Computed values

Compound	Symmetry	System	Theory	Remark	Computed energy band gap [eV]	experiment
SnSiS2Se2	-	sheet, on the lattice of SnGeS2Se2	DFT-HSE06	-	0.96	-
Cd3S2Te	I4/mmm	-	DFT-PBE	-	0.00	-
KLaSn2O6	P4/mmm	+1% biaxial strain parallel to (001)	HSE06@PBE	-	2.99	-
In3GaAl2Sb6	Cm	+0.8% biaxial strain parallel to (100)	DFT-PBEsol	doubtful: the gap is so narrow that the bands may be crossed or inverted	0.05	-
CoNiGeSi	Pmm2	uniaxial strain ∥ [001]: +1.6%	DFT-PBE	doubtful: it relaxed to a cell whose proportions differ from the given one's by over 8%	0.00	-
W2Mo2SeS7	Cm	+3% biaxial strain parallel to (100)	HSEsol	-	0.71	-
LaTaO4	P2/c	-	HSE06@PBE	-	5.82	-
Sc4GaAl3N8	Pm	+2% uniaxial strain along [100]	DFT-PBEsol	-	0.58	-
SrHgO2	Pnma	-	DFT-HSE06	-	1.58	-
KSrCO3F	P-6m2	-	DFT-HSE06	-	5.81	optical gap = 6.36 eV (single crystal, UV transmission cut-off wavelength)
HfO2	-	2D sheet, under an in-plane biaxial strain of +1.2%	HSEsol	-	6.45	-
BaAlSiH	P3m1	-	DFT-HSE06	-	1.15	-